DFT results

DFT-r2SCAN gives LuRuGe (Pnma) a formation energy of -0.76 eV per atom.
DFT-HSE06 gives gold niobium telluride (Au3NbTe4) (P-42m) a calculated band gap of 0.43 eV.
DFT-r2SCAN gives rubidium zinc phosphide (RbZn4P3) (P4/mmm) a calculated band gap of 0.48 eV.
DFT-PBE predicts that Co2O3 (R-3c) (no spin) has a volume of 8.7 Å³ per atom.
r2SCAN+rVV10 gives NbOF3 (I4) a volume of 13.4 Å³ per atom.
DFT-r2SCAN gives Li4AsI (I4_1/amd) (spin-paired calculation) a volume of 21.4 Å³ per atom.
DFT-r2SCAN gives Li2Mg2W2O9 (P-3c1) a net magnetic moment of 0.00 μB per atom.
r2SCAN+rVV10 predicts that Na5AuBi2 intermetallic (Pmm2) has a density of 5.12 g/cm³ and a cohesive energy of 2.23 eV/atom.
DFT-PBE gives SiB5C (C2/m) a formation energy of 0.02 eV per atom.
DFT-HSE06 predicts that Cu3Ba2O4Cl2 (I4/mmm) has a formation energy of -1.69 eV per atom.
r2SCAN+rVV10 gives rubidium manganese scandium telluride (RbMn3ScTe5) (P2_1) a volume of 30.3 Å³ per atom.
r2SCAN+rVV10 predicts that potassium titanium fluoride (KTiF4) (Cmcm) has a net magnetic moment of 0.00 μB per atom.
DFT-r2SCAN gives CsVF3 (R-3m) a density of 4.71 g/cm³, an energy above competing phases of -21 meV/atom and a cohesive energy of 4.67 eV/atom.
r2SCAN+U gives copper vanadium oxide (CuVO4) (Imma) a formation energy of -1.57 eV per atom.
r2SCAN+rVV10 gives silver iron selenide (AgFeSe2) (Pna2_1) a volume of 23.7 Å³ per atom.
In experiments on Ag3SI (β, Pm-3m), the optical gap is 1.11 eV (298 K, annealed, photoacoustic spectroscopy). DFT-HSE06 predicts that Ag3SI (Pmc21) has a calculated band gap of 1.07 eV.
r2SCANh predicts that potassium sodium indium hydride (K2NaInH6) (Fm-3m) has a formation energy of -0.20 eV per atom.
r2SCAN+rVV10 gives cesium vanadium hydride (CsVH3) (P6_3/mmc) a largest altermagnetic splitting of 0.02 eV, a mean altermagnetic splitting of 0.002 eV and a lead of the best altermagnetic order over the best other of 1.7 meV per magnetic atom.
optB86b-vdW gives Ti2AgHg intermetallic (P4/mmm) a formation energy of -0.01 eV per atom.
r2SCAN+rVV10 predicts that cadmium indium sulfide (Cd2In2S5) (R3m) (spin-paired calculation) has a formation energy of -0.71 eV per atom.
DFT-r2SCAN gives ZrIr2Be2 intermetallic (I4/mmm) a formation energy of -0.72 eV per atom.
r2SCAN+U gives FeNaOF2 (Pna2_1) a net magnetic moment of 0.00 μB per atom.
DFT-r2SCAN gives strontium lead magnesium oxide (Sr2Pb2MgO7) (P-42_1m) (spin-paired calculation) a calculated least direct gap of 1.82 eV.
DFT-r2SCAN gives mercury palladium niobium selenide (Hg2Pd3NbSe6) (P-3m1) a density of 8.04 g/cm³, an energy above competing phases of 82 meV/atom, a cohesive energy of 3.35 eV/atom and a states at Fermi level of 0.41 per eV per atom.
r2SCAN+D4 gives SiPH4I3 (P1) a formation energy of -0.12 eV per atom.
rev-vdW-DF2 predicts that LaGe2SbSe6 (R3) has a calculated least direct gap of 1.35 eV.
DFT-HSE06 gives TlCs3TeS (Pmn2_1) a calculated least direct gap of 2.16 eV.
a test of r2SCAN+U's magnetic order (no splitting calculated) gives lithium iron fluoride (LiFeF4) (P2_1/c) a mean altermagnetic splitting in HSE06 of 0.000 eV.
r2SCAN+D4 predicts that ordered HfI1.5Br1.5 (Pmmn) has a formation energy of -1.25 eV per atom.
DFT-r2SCAN gives Gd6IrAu2 intermetallic (P-62m) a density of 10.72 g/cm³, an energy above competing phases of 25 meV/atom, a cohesive energy of 4.85 eV/atom and a states at Fermi level of 0.84 per eV per atom.
DFT-PBE gives Co6PtGe (Pmm2) a formation energy of -0.06 eV per atom.
In experiments on ThNF (R-3m), the band gap is 3.0 eV (approximate experimental value). DFT-HSE06 gives ThNF (P4/nmm) a calculated least direct gap of 4.47 eV, a density of 8.93 g/cm³ and an energy above competing phases of 116 meV/atom.